crystal & space group & system & expt. & theory & remark & net magnetic moment μ [μ_B/atom] \\
\hline
Al3AgFe2 & P4/mmm & - & - & DFT-PBEsol & - & 0.1 \\
bcc Fe & Im-3m & -2.4% uniaxial strain along [111] & unstrained Fe (Im-3m): saturation moment per atom = 2.22 μB (magnetization) & DFT (LDA) & - & 2.0 \\
FeLa2LiO6 & R-3 & -2% isotropic strain within the (11-20) plane & - & DFT-PBEsol & not the ground state & 0.3 \\
PtCo2W & I-4m2 & ferromagnetic (001) planes stacked antiferromagnetically & - & DFT-PBEsol & - & 0.3 \\
VSi2C3 & Cmc21 & Cmc21 chemical order, 56% hetero-pairs & - & DFT (r2SCAN) & - & 0.2 \\
Fe3As2O8 & P-1 & -1% isotropic strain within the (001) plane & - & DFT (r2SCAN) & - & 0.9 \\
GaMnSc & P4/nmm & - & - & DFT (LDA) & - & 0.6 \\
CuLa2N3 & Immm & +2.4% isotropic strain within the (100) plane & - & DFT (LDA) & - & 0.0 \\
Ni7Si & P-6m2 & - & - & HISS & doubtful: the cell isn't fully relaxed & 0.7 \\
Ni2NdMgP2 & P-3m1 & - & - & DFT-PBEsol & - & 0.5 \\
Co3FeSi2 & Cm & Cm chemical order, 53% hetero-pairs & - & hybrid DFT (HSE06) & - & 1.1 \\
PuH3 & P63/mmc & - & - & LDA+U & - & 1.3 \\
PtFe7 & Cmmm & +2% isotropic strain within the (010) plane & - & DFT-PBEsol & - & 2.1 \\
NbCrSrBaO6 & F-43m & ferromagnetically ordered & - & mBJ & - & 0.3 \\
Pt2Fe3Rh2Ir & Fmmm & at the lattice parameters of IrRh2Fe3Co2 & - & DFT (LDA) & - & 1.0 \\
VMo2PtS8 & P2/m & - & - & r2SCAN+rVV10 & - & 0.1 \\
Hf2NbCr3N6 & P3m1 & - & - & rMGGAC & - & 0.6 \\
Mn2CoInN & P4/mmm & +2% biaxial strain in the (001) plane & - & DFT-PBEsol & - & 0.7 \\
InCo7 & Fm-3m & under 5 GPa pressure & - & DFT (LDA) & - & 1.2 \\
GaNiSi2O6 & R3 & R3 chemical order, 50% hetero-pairs & - & DFT-PBEsol & - & 0.1 \\
Mn2SiSe4 & I-42m & - & - & PBEsol+SOC & - & 0.0 \\
Cu3CoMg2O6 & Pm & spin-parallel state & - & DFT (r2SCAN) & - & 0.2 \\
PdNiCo2Fe & P-1 & P-1 chemical order, 80% hetero-pairs & - & DFT-PBEsol & - & 1.4 \\
Cu3Ni6Ru4Co2 & C2/m & -2.25% strain along [010], no Poisson relaxation & - & DFT (r2SCAN) & - & 0.5 \\